Q: What does DFT-HSE06 give for substitutional germanium on the aluminum site in Pt₇Al (Fm-3m, No. 225) (1 out of 4)?
A: The substitution energy is 1.53 eV.

Q: What does r2SCAN+rVV10 give for BaPb₂C₂O₆F₂ (R-3m, No. 166)?
A: The volume is 13.6 Å³/atom.
In the lab, BaPb2C2O6F2 (R-3m) shows a volume of 14.03 Å³/atom (293 K, diffraction).

Q: What does DFT-r2SCAN give for the (11-20) surface of PbMn2Cl6 (P-31m) (9.7 Å film)?
A: The computed band gap is 2.74 eV.

Q: What does DFT-HSE06 give for V₄W₃Mn (P4/mmm, No. 123)?
A: The computed band gap is 0.00 eV.

Q: What does r2SCAN+SOC give for substitutional carbon on the boron site in ZrCo₂BSi (I4mm, No. 107) (1 out of 5) (remark: doubtful: it includes the strain energy of another functional's geometry)?
A: The substitution energy is 1.33 eV.

Task: estimate the rVV10 result for substitutional antimony on the sulfur site in TiPt₂SSe₅ (P3m1, No. 156) (1 out of 4).
Answer: substitution energy 0.38 eV

Task: estimate the DFT-PBEsol result for a neutral missing copper atom in Nb₂CuC MAX phase (periodic cell with 32 atoms).
Answer: density of states within about 0.4 eV of the Fermi level 0.667 states/eV per atom

Q: What does SG4 give for a (10-10)-oriented MgScGa surface (P-62m, No. 189) (18.1-Å-thick slab) (remark: doubtful: it includes the strain energy of another functional's geometry)?
A: The surface energy is 1.54 J/m2.

Task: estimate the DFT-HSE06 result for a (101) thin film of Ti₃Ir₂Pt (~11 Å thick ({301} of the parent tetragonal lattice), outermost Ir replaced by Ni).
Answer: density of states within about 0.2 eV of the Fermi level 0.567 states/eV per atom

Q: What does SG4 give for substitutional zinc on the aluminum site (3-fold site) in YAl₃C₃ (P6₃/mmc, No. 194) (1 out of 24)?
A: The substitution energy is 2.25 eV.

Q: What does DFT (LDA) give for HfZrN (P2/m, No. 10)?
A: The density of states within about 0.4 eV of the Fermi level is 0.726 states/eV per atom.

Task: estimate the DFT-r2SCAN result for a neutral aluminum-on-gallium antisite defect (site 2 of 2) in Ga₄Al₃As₇ (R3, No. 146) (periodic cell with 42 atoms).
Answer: mean outward shift of the defect site's first shell of neighbours -0.001 Å and largest shift of a host atom 0.003 Å

Task: estimate the DFT-HSE06 result for a neutral arsenic-on-phosphorus antisite defect (site 1 of 4) in Al₅P₄As (Cm, No. 8) (periodic cell with 50 atoms).
Answer: computed widest gap near the Fermi level 2.151 eV and computed gap between filled and empty levels 2.151 eV

Task: estimate the DFT-r2SCAN result for a neutral missing carbon atom (site 3 of 6) in Al₄Hf₂ZrC₆ (R3m, No. 160) (periodic cell with 52 atoms).
Answer: density of states within about 0.4 eV of the Fermi level 0.146 states/eV per atom

Q: What does DFT-PBEsol give for the (010) surface of Hg3ZnS4 (Cm) (10.1 Å film)?
A: The electron affinity is 4.80 eV.

Task: estimate the optB88-vdW result for substitutional gallium on the lead site in SrYPb₆ (Fm-3m, No. 225) (1 out of 24).
Answer: density of states within about 0.4 eV of the Fermi level 0.421 states/eV per atom

Q: What does rVV10 give for a sheet of VPtSSe3 (Cm) (2 layers) (remark: doubtful)?
A: The work function is 5.07 eV.

Task: estimate the DFT-r2SCAN result for a (010)-oriented Ga₂AlAsSe₃ surface (Cm, No. 8) (7.7-Å-thick slab) (remark: doubtful: the cells may differ in a second way, such as a distortion that only some of them made, so their differences needn't come from the stated change).
Answer: electron affinity 4.06 eV

Q: What does r2SCANh give for MgGe₂O₃ (C2/m, No. 12)?
A: The median energy of the optical transitions is 6.878 eV.

Task: estimate the HISS result for a (001)-oriented CeRu₄Sn₆ surface (I-42m, No. 121) (14.6-Å-thick slab).
Answer: work function 4.88 eV

Q: What does r2SCAN-L give for IrCu₂ (P-3m1, No. 164)?
A: The formation energy is 0.05 eV/atom.

Q: What does DFT-PBEsol give for substitutional nickel on the platinum site (next to 12 Pt) in Pt₇Sn (Fm-3m, No. 225) (1 out of 28)?
A: The substitution energy is 0.08 eV.

Task: estimate the DFT (LDA) result for Hf₄Ti₃CN₆ (R3m, No. 160) (remark: doubtful: it includes the strain energy of another functional's geometry).
Answer: formation energy -2.19 eV/atom

Q: What does DFT-HSE06 give for a neutral missing arsenic atom in SrIr₆SiAs₃ (P-6m2, No. 187) (33-atom simulation cell, with respect to the elemental phases) (remark: doubtful: it includes the strain energy of another functional's geometry)?
A: The formation energy is 2.80 eV.